Experiment gives Sc3In (P63/mmc) an ordered moment of 0.045 μB (for Sc, zero-field magnetization extrapolated to T = 0) and a saturation moment per atom of 0.038 μB (approximate). DFT (r2SCAN) gives hexagonal Sc3In a maximum atomic magnetic moment μ_max of 0.46 μB, a saturation magnetic polarisation Js of 0.24 T, a magnitude of the spin polarization at the Fermi level of 80 % and an energy change from FM to the most stable non-FM ordering of 12 meV per magnetic atom.
Measurements on HfFe2 (Fd-3m) find a saturation moment per atom of 0.973 μB (MgCu2 type). DFT (r2SCAN) predicts that C15 HfFe2 has a maximum atomic magnetic moment μ_max of 2.45 μB, a saturation magnetic polarisation Js of 0.99 T, a magnitude of the spin polarization at the Fermi level of 3 % and an energy change from FM to the most stable non-FM ordering of 173 meV per magnetic atom.
In experiments on La2NiO4 (P42/ncm), the ordered moment is 1.7 μB (for Ni, roughly). r2SCAN+U gives La2NiO4 (No. 138) a maximum atomic magnetic moment μ_max of 1.61 μB, a saturation magnetic polarisation Js of 0.00 T and an energy change from FM to the most stable non-FM ordering of -119 meV per magnetic atom.
DFT (r2SCAN) gives RuTaO4 (No. 109) (remark: the magnetic order is undecided) a maximum atomic magnetic moment μ_max of 0.59 μB, a saturation magnetic polarisation Js of 0.17 T, a magnitude of the spin polarization at the Fermi level of 100 % and an energy change from FM to the most stable non-FM ordering of 1 meV per magnetic atom.
DFT (r2SCAN) gives YCu3O4 (Pm-3n) a maximum atomic magnetic moment μ_max of 0.34 μB, a saturation magnetic polarisation Js of 0.00 T, a magnitude of the spin polarization at the Fermi level of 0.00 % and an energy change from FM to the most stable non-FM ordering of -13 meV per magnetic atom.
r2SCAN+rVV10 gives Sc3Mg3In2 (No. 160) a maximum atomic magnetic moment μ_max of 0.27 μB, a saturation magnetic polarisation Js of 0.06 T, a magnitude of the spin polarization at the Fermi level of 15 % and an energy change from FM to the most stable non-FM ordering of 5 meV per magnetic atom.
DFT (r2SCAN) predicts that ThFeAsN (No. 129) has a maximum atomic magnetic moment μ_max of 2.89 μB, a saturation magnetic polarisation Js of 0.00 T and an energy change from FM to the most stable non-FM ordering of -326 meV per magnetic atom.
In the lab, Mn2V2O7 (alpha, triclinic, P-1) shows an ordered moment of 5.19 μB (single crystal, for Mn, 4 K, single-crystal neutron diffraction refinement). r2SCAN+U gives thortveitite-type manganese pyrovanadate a maximum atomic magnetic moment μ_max of 4.14 μB, a saturation magnetic polarisation Js of 0.83 T and an energy change from FM to the most stable non-FM ordering of 1 meV per magnetic atom.
r2SCAN+U gives SrFe2O(PO4)2 (No. 62) a maximum atomic magnetic moment μ_max of 4.03 μB, a saturation magnetic polarisation Js of 0.00 T and an energy change from FM to the most stable non-FM ordering of -83 meV per magnetic atom.
DFT (r2SCAN) gives Pb16AuZr15O48 (No. 1) (remark: the magnetic order is undecided) a maximum atomic magnetic moment μ_max of 0.34 μB, a saturation magnetic polarisation Js of 0.01 T and an energy change from FM to the most stable non-FM ordering of 0.0 meV per magnetic atom.
DFT (r2SCAN) gives CrIr7N16 (No. 1) a maximum atomic magnetic moment μ_max of 2.15 μB, a saturation magnetic polarisation Js of 0.00 T, a magnitude of the spin polarization at the Fermi level of 0.00 % and an energy change from FM to the most stable non-FM ordering of -20 meV per magnetic atom.
DFT (r2SCAN) predicts that Ba2VSe4 (Pnma) (remark: the magnetic order is undecided) has a maximum atomic magnetic moment μ_max of 0.97 μB, a saturation magnetic polarisation Js of 0.05 T, a magnitude of the spin polarization at the Fermi level of 100 % and an energy change from FM to the most stable non-FM ordering of 4 meV per magnetic atom.